Computed values

MnFe$_{2}$Co$_{4}$Ni$_{5}$ (Pmmm), +3.6% [001] uniaxial strain, lateral dimensions fixed
functional: PBEsol
magnetic moment: 1.43 Bohr magnetons per atom

C15 Au$_{2}$Bi
functional: HSE06
computed band gap: 0.00 eV
experiment: band gap = 0 eV (a metal, no gap)

HfSiO$_{4}$ (hafnium silicate) (I4$_{1}$md)
functional: LDA
hole effective mass (harmonic mean over directions): 1.743 m₀

ZrCo4Al8 (I4/mmm)
functional: PW91
DOS near E$_{F}$ (about ±0.4 eV): 0.653 states/eV per atom

CuCrS2 (R-3m)
functional: MACE-MPA-0 (machine-learned potential)
formation energy per atom: -0.47 eV per atom

Zr$_{4}$CN$_{3}$ (Cmmm), -0.75% biaxial strain parallel to (001)
functional: PBE
unit cell dimension a: 6.496 angstrom
unit-cell parameter b: 9.179 angstrom
c: 3.288 angstrom
calculated density: 7.097 g/cm^3
average distance from each atom to its closest neighbor: 2.291 angstrom
shortest bond length from N to its first coordination sphere: 2.295 angstrom

ordered Zr$_{0.5}$Ti$_{0.5}$Br$_{1.5}$Cl$_{1.5}$ (P31m), +1% biaxial strain parallel to (0001)
functional: PBE+D3(BJ)
volume per atom: 27.9 Å³ per atom

NiWO$_{4}$ (nickel tungstate) (P2/c), +3% uniaxial strain parallel to [100]
functional: LDA+U
remark: not the ground state
maximum atom-resolved spin moment: 1.779 μB
experiment: NiWO4 (P2/c): ordered moment = 2.25 μB (for Ni, by neutron diffraction, on a single crystal)

K$_{2}$SbNbO$_{6}$ (Pmm2), -2% biaxial strain parallel to (100)
functional: PBE0@PBE
computed band gap: 3.41 eV

YInGa$_{2}$O$_{6}$ (P$\bar{3}$m1)
functional: MACE-MPA-0 (machine-learned potential)
Hill-averaged shear modulus G$_{H}$: 69.24 GPa
VRH-averaged elastic modulus E: 181.7 GPa
single-crystal elastic constant C11: 233.6 GPa
single-crystal elastic constant C12: 120.1 GPa
single-crystal elastic constant C13: 127.8 GPa
single-crystal elastic constant C33: 235.4 GPa

MnCoF4 (Cmmm), +1.6% uniaxial strain along [100]
functional: MACE-MPA-0 (machine-learned potential)
energy relative to the unstrained structure: 1.192 meV/atom
uniaxial stress (tension positive): 1.789 GPa

Al$_{5}$InP$_{6}$ (P31m)
functional: r2SCAN
electron effective mass: 0.33 m₀

LaGe$_{3}$ (Pm$\bar{3}$m)
functional: r2SCAN
remark: doubtful
⟨v$_{F}$⟩: 6.220 10⁵ m/s

cubic zirconium nitride, +3% biaxial strain parallel to (110)
functional: SevenNet-l3i5 (machine-learned potential)
energy relative to the unstrained structure: 26.67 meV/atom
⟨σ$_{∥}$⟩ (tension positive): 11.07 GPa

NbZrTi$_{2}$Si$_{8}$ (Amm2)
functional: r2SCAN+SOC
DOS near E$_{F}$ (about ±0.4 eV): 0.320 states/eV per atom

RhCo2Ni (P4/mmm)
functional: PBEsol
volume per atom: 11.3 Å³ per atom

Hf$_{2}$ZrMoN$_{4}$ (P2/m)
functional: PW91
computed band gap: 0.00 eV

PbAl2SnO6 (P4/mmm)
functional: MACE-MPA-0 (machine-learned potential)
single-crystal elastic constant C44: 47.83 GPa

CrF2 (P21/c), +1.5% uniaxial strain along [100]
functional: PBEsol
volume per atom: 13.0 Å³ per atom
experiment: unstrained CrF2 (P21/c): volume = 12.96 Å³/atom (diffraction)

ordered Ba$_{0.5}$Sr$_{0.5}$ZrO$_{3}$ (Pmm2), -0.5% uniaxial strain parallel to [010]
functional: PBEsol
longest Sr–X distance (X = first-shell neighbor): 3.193 angstrom
average transverse strain: 0.118 %

MoSSe (P$\bar{3}$m1)
functional: r2SCAN+rVV10
volume per atom: 19.6 Å³ per atom

La$_{3}$Ti$_{2}$FeO$_{9}$ (P4/mmm)
functional: HSE06
computed band gap: 0.00 eV

pyrite-type tin dioxide (Pa$\bar{3}$), +1% biaxial strain parallel to (111)
functional: GLLB-SC
computed band gap: 2.08 eV
experiment: unstrained SnO2 (phase not stated): band gap = 3.5 eV (before swift heavy ion irradiation)

IrAl$_{2}$ (I4/mmm)
functional: LDA
DOS near E$_{F}$ (about ±0.2 eV): 0.326 states/eV per atom
⟨v$_{F}$⟩: 5.508 10⁵ m/s

GeSe (germanium selenide), 2D form, +0.75% uniaxial strain along the shortest lattice vector
functional: revTPSS
computed minimum vertical band gap: 0.990 eV

CsCu2Cl3 (Cmcm)
functional: SevenNet-0 (machine-learned potential)
volume per atom: 27.1 Å³ per atom
experiment: volume = 26.32 Å³/atom (diffraction)

CaS$_{3}$ (calcium trisulfide) (Pmm2), at p = 1 GPa
functional: optB86b-vdW
remark: doubtful
DOS near E$_{F}$ (about ±0.2 eV): 0.162 states/eV per atom

Sr$_{2}$FeF$_{6}$ (Cmce)
functional: PBE+U
formation energy per atom: -3.66 eV per atom

ordered ZnGe$_{0.5}$Si$_{0.5}$N$_{2}$ (P2$_{1}$), -0.5% biaxial strain parallel to (001)
functional: PET-MAD-S 1.6 (machine-learned potential)
energy relative to the unstrained structure: 0.644 meV/atom
⟨σ$_{∥}$⟩ (tension positive): -1.912 GPa

ordered CdS$_{0.5}$Se$_{0.5}$ (R$\bar{3}$m)
functional: WC
remark: doubtful
DOS near E$_{F}$ (about ±0.2 eV): 0.116 states/eV per atom

HfZrTiTe6 (R3)
functional: PBE+D3(BJ)
DOS near E$_{F}$ (about ±0.2 eV): 0.396 states/eV per atom

Zr$_{6}$FeTe$_{2}$ (P$\bar{6}$2m), -3% uniaxial strain parallel to [1$\bar{1}$00]
functional: PBE
computed band gap: 0.00 eV